First-principles data

Task: estimate the G0W0 from r2SCAN result for CaZnF4 [I41/a].
Answer: computed difference between the direct and fundamental G0W0 band gaps without excitonic effects 0.00 eV

Task: estimate the r2SCAN+rVV10 result for monoclinic TaCI [C2/m, #12].
Answer: computed E_gap 0.00 eV

Task: estimate the r2SCAN meta-GGA result for tetragonal KFe2As2 [I4/mmm, #139].
Answer: maximum local magnetic moment 2.94 μ_B, magnetisation μ0M 0.00 T and magnetic energy difference ΔE = E_other − EFM (lowest-energy other order) -374 meV per magnetic atom

Task: estimate the r2SCAN meta-GGA result for monoclinic Cs2Zn3N2S [Cc, #9].
Answer: computed lowest direct bandgap 0.47 eV

Q: What does r2SCAN meta-GGA give for TiP [P63/mmc] (no spin)?
A: The atomic volume is 15.5 Å³ per atom.

Q: What does HSE06 hybrid DFT give for BeSiF6 [Imm2]?
A: The magnetic moment is 0.00 μB per atom.

Q: What does r2SCAN meta-GGA give for LaIr2Be2 [I4/mmm]?
A: The atomic volume is 16.7 Å³ per atom.

Task: estimate the DD-r2SCANH with spin-orbit coupling result for Fr2TaOF5 [I4mm].
Answer: computed E_gap 9.44 eV

Task: estimate the r2SCAN meta-GGA result for hexagonal URhSi [P-62m, #189].
Answer: computed E_gap 0.00 eV
Experimentally, URhSi (Pnma) has a band gap of 0 eV (a metal, no gap).

Q: What does r2SCAN meta-GGA give for orthorhombic YAlSi [Cmcm, #63]?
A: The bulk modulus B is 94 GPa.

Q: What does r2SCAN meta-GGA give for trigonal Cs4Ag4Te3Cl2 [P3m1, #156]?
A: The D_calc is 5.10 g/cm³, the formation energy ΔEcp relative to the most competing phases is 29 meV atom⁻¹ and the cohesive energy (E_coh) is 2.89 eV/atom.

Task: estimate the DFT (PBE) result for orthorhombic Sr2ZnBi2 [Ibam, #72].
Answer: E_f -0.70 eV/atom

Task: estimate the r2SCAN meta-GGA result for VMnCoAl [P42/mmc].
Answer: D_calc 6.47 g/cm³, formation energy ΔEcp relative to the most competing phases 68 meV atom⁻¹, cohesive energy (E_coh) 4.39 eV/atom and Fermi-level density of states 0.52 per eV per atom

Task: estimate the r2SCAN meta-GGA result for RbLiSi2 [Fd-3m].
Answer: E_f -0.13 eV/atom

Q: What does r2SCAN0 give for cubic TlCaScF6 [F-43m, #216]?
A: The E_f is -3.82 eV/atom.

Task: estimate the HSE06 hybrid DFT result for monoclinic BaMgMo2O8 [C2/c, #15].
Answer: atomic volume 16.9 Å³ per atom

Task: estimate the r2SCAN meta-GGA result for SrCoAsF [P4/nmm].
Answer: D_calc 5.78 g/cm³, formation energy ΔEcp relative to the most competing phases -18 meV atom⁻¹, cohesive energy (E_coh) 4.56 eV/atom and Fermi-level density of states 0.25 per eV per atom

Q: What does r2SCAN meta-GGA give for trigonal Li2LuAsS [P3m1, #156]?
A: The D_calc is 5.24 g/cm³, the formation energy ΔEcp relative to the most competing phases is 78 meV atom⁻¹ and the cohesive energy (E_coh) is 4.17 eV/atom.

Task: estimate the r2SCAN+U result for orthorhombic CaTi2O4 [Cmcm, #63].
Answer: maximum spin polarization of the current over all directions 0.0 %, largest altermagnetic splitting between spin-up and spin-down bands 0.00 eV, avg. altermagnetic splitting ΔE_avg 0.000 eV and altermagnetic (AM) stabilisation energy ΔE = min(E_non-AM) − min(EAM) -93.7 meV per magnetic atom

Q: What does r2SCAN+U give for FeScO2(OH)2 [Cc]?
A: The maximum local magnetic moment is 3.95 μ_B, the magnetisation μ0M is 0.00 T and the magnetic energy difference ΔE = E_other − EFM (lowest-energy other order) is -93.9 meV per magnetic atom.

Task: estimate the r2SCAN meta-GGA result for orthorhombic NiCoSe2 [Pmma, #51].
Answer: atomic volume 15.9 Å³ per atom

Task: estimate the r2SCAN meta-GGA result for rhombohedral ThHfTa2C4 [R-3m, #166] (spin-unpolarized).
Answer: E_f -0.70 eV/atom

Task: estimate the r2SCAN+rVV10 result for tetragonal KFeI4 [P4/nbm, #125].
Answer: D_calc 4.05 g/cm³ and cohesive energy (E_coh) 2.70 eV/atom

Q: What does r2SCAN meta-GGA give for rhombohedral silver(III) fluoride [R-3c, #167]?
A: The maximum local magnetic moment is 0.62 μ_B, the magnetisation μ0M is 0.00 T and the magnetic energy difference ΔE = E_other − EFM (lowest-energy other order) is -38 meV per magnetic atom.